When Mg2ZnN2 in I4/mmm, no. 139 is calculated with HISS, the calculated minimum direct band gap is 1.816 eV.
We ran r²SCAN on a (001)-oriented surface of InNbO4 in C2/m, no. 12 (film thickness 13.3 Å) and found that its calculated minimum direct band gap is 3.805 eV.
We ran PBEsol on Sr3Bi2 in P-3m1, no. 164 and found that its calculated minimum direct band gap is 0.192 eV.
We ran HSE06 on the (001) surface of Cu2ZrS3 in C2/m (6.4 Å film) and found that its calculated minimum direct band gap is 1.432 eV.
When a (100)-oriented surface of Rb2CdF2Cl2 in I4/mmm, no. 139 (film thickness 6.9 Å) is calculated with HISS, the calculated minimum direct band gap is 5.646 eV.
We ran PBEsol on BaSn2Te3 in C2/c, no. 15 and found that its calculated minimum direct band gap is 0.782 eV.
We ran HISS on CaTiN2 in Pmmn, no. 59 and found that its calculated minimum direct band gap is 2.530 eV.
We ran PBEsol on CsAuClF2 in C2/m and found that its calculated minimum direct band gap is 1.358 eV.
When SrZnF4 in I41/a is calculated with LDA, the calculated minimum direct band gap is 4.857 eV.
When the (010) surface of SrSn2Te3 in C2/m (20.5 Å film) is calculated with HISS, the calculated minimum direct band gap is 0.441 eV.
We ran HSE06 on a (11-20)-oriented surface of ordered Cd0.5Hg0.5S0.25Se0.75 in P3m1, no. 156 (film thickness 4.3 Å) and found that its calculated minimum direct band gap is 2.639 eV.
In experiments on MoTe2 (P63/mmc), the smallest direct gap is 1.06 eV (roughly, as the A exciton's energy, at an unstated temperature, by spectroscopic ellipsometry, on exfoliated multilayer flakes). We ran HSE06 on a two-dimensional crystal of MoTe2 in P-6m2, no. 187 (2-layer slab) and found that its calculated minimum direct band gap is 1.433 eV.